First-principles data

| Compound | Symmetry | System | Theory | Calculated band gap E_g [eV] | expt. |
|---|---|---|---|---|---|
| LaSbIn2O6 | No. 164 | pressurized to 1.5 GPa | LDA | 0.82 | - |
| BeF2 | No. 72 | - | r2SCAN+D3(BJ) | 9.14 | - |
| β-Sn | No. 141 | -1% biaxial strain parallel to (001) | revTPSS | 0.00 | unstrained Sn (I41/amd): band gap 0 eV (a metal, no gap) |
| CdZn4S5 | R3m | +2.25% uniaxial strain along [0001] | SCAN | 1.97 | CdZn4S5 (alloy, F-43m): band gap 3.25 eV (film, 190 nm, optical absorption) |
| KBiHf2O6 | No. 123 | - | revTPSS | 2.26 | - |
| ZnS | P3m1 | - | revTPSS | 2.37 | ZnS (sphalerite, F-43m): band gap 3.67 eV |
| rutile HfO2 | P42/mnm | - | optB86b-vdW | 3.91 | HfO2 (phase not stated): band gap 5.6 eV |
| YAH (YAlO3) | - | under uniaxial strain of -1.6% in the [1-100] direction | PBE | 3.77 | - |
| ScTaMn4 | No. 187 | - | PBE | 0.00 | - |
| SrTiO3 | No. 160 | - | PBEsol | 1.89 | SrTiO3 (perovskite): band gap 3.2 eV (approximate value) |
| Bi2Se3 | - | two-dimensional (2D) nanosheet | PBEsol+D3(BJ) | 0.91 | - |
| HfZrSe2Te2 | Pm | -1% uniaxial strain along [010] | LDA | 0.00 | - |